PBE predicts that monoclinic LuGa2AlO6 in Cm, #8 (+3% biaxial strain in (001), no Poisson relaxation) has an average nearest-neighbor distance of 1.892 Å, a smallest first-neighbour distance of oxygen of 1.770 Å and a distance from oxygen to the furthest atom in its first coordination sphere of 2.293 Å.
r2SCAN+rVV10 predicts that 2H-WSe2 (-1.5% equibiaxial strain in (0001)) has a ΔE vs. the undeformed cell of 7.311 meV per atom and an average in-plane stress (σ_xx + σ_yy)/2 (tensile > 0) of -3.829 GPa.
PBE predicts that cubic BaSrTiZrO6 in F-43m, #216 (-2.4% equibiaxial strain in (001)) has a conduction-band effective mass of 0.58 mₑ.
PBEsol gives L12 YAl3 a formation energy from the elements of -0.45 eV atom⁻¹. Experimentally, YAl3 (P63/mmc) has a formation enthalpy of -186 kJ/mol (give or take 0.019, at 298 K, by high-temperature Calvet calorimetry).
PBE predicts that trigonal PbGe in P-3m1, #164 has a density ρ of 7.560 g/cc, an average nearest-neighbor distance of 2.674 Å, an a-axis length of 3.892 Å, a c-axis lattice parameter of 9.371 Å and a ⟨d_NN⟩ (Pb site, 4-fold coordination) of 3.313 Å.
r2SCAN+D3(BJ) gives monoclinic W4Se7Te in Pm, #6 an atomic volume of 21.2 Å3/atom.
PBE+D3(BJ) gives rhombohedral SnSi4C5 in R3m, #160 (-1.5% equibiaxial strain in (10-10)) a conduction-band effective mass of 0.36 mₑ.
PBEsol predicts that monoclinic PtPdNi2Ge4 in Pm, #6 has a N(E) within ~0.2 eV of E_F of 0.281 states/eV per atom.